DFT results

| Crystal | Symmetry | Case | Theory | Volume [Å³ per atom] | experimental value |
|---|---|---|---|---|---|
| SrAg5Bi3 | P21/m | no spin | DFT (r2SCAN) | 25.2 | - |
| Cu9Mg8Fe3Sb4O27 | Cm | - | r2SCAN+U | 11.7 | - |
| monoclinic Ag1 Ga2 O6 Zr1 | Pc, monoclinic | - | DFT (r2SCAN) | 11.5 | - |
| rhombohedral Mn3 O6 Te1 | R3, rhombohedral | - | r2SCAN+U | 11.7 | Mn3 O6 Te1 (R-3): volume = 12.11 Å³/atom (293 K, diffraction) |